{"formula": "YMn3O5", "sg": "P6_3/mmc", "xc": "r2SCANh", "volume per atom [A^3/atom]": 13}
{"formula": "TiO2", "sg": "P-31m", "xc": "r2SCAN+U", "volume per atom [A^3/atom]": 10, "experiment": "TiO2 (P42/mnm): volume 10.41 Å³/atom (diffraction)"}
{"formula": "Nb2MoO6", "sg": "Pbcn", "xc": "DFT (r2SCAN)", "volume per atom [A^3/atom]": 11}
{"formula": "BaSr3Pt5", "sg": "Cmc2_1", "xc": "DFT (r2SCAN)", "volume per atom [A^3/atom]": 26}
{"formula": "Ca2RuIn", "sg": "Pmma", "xc": "DFT (r2SCAN)", "volume per atom [A^3/atom]": 28}
{"formula": "Li5Mg3GeN5", "sg": "P1", "xc": "DFT (r2SCAN)", "volume per atom [A^3/atom]": 10}
{"formula": "Ga2Se", "sg": "P-3m1", "xc": "r2SCAN+rVV10", "volume per atom [A^3/atom]": 24}
{"formula": "CrNiSi2", "sg": "Pnnm", "xc": "DFT (r2SCAN)", "volume per atom [A^3/atom]": 12}
{"formula": "Ni3PdSb3", "sg": "R-3m", "xc": "DFT (r2SCAN)", "volume per atom [A^3/atom]": 17}
{"formula": "CrNi2Ga2", "sg": "Cmmm", "xc": "DFT (r2SCAN)", "volume per atom [A^3/atom]": 12}
{"formula": "Mn4AlC3", "sg": "P6_3/mmc", "xc": "DFT (r2SCAN)", "volume per atom [A^3/atom]": 10}
{"formula": "AuHfTiO5", "sg": "P-1", "xc": "r2SCAN+U", "volume per atom [A^3/atom]": 12}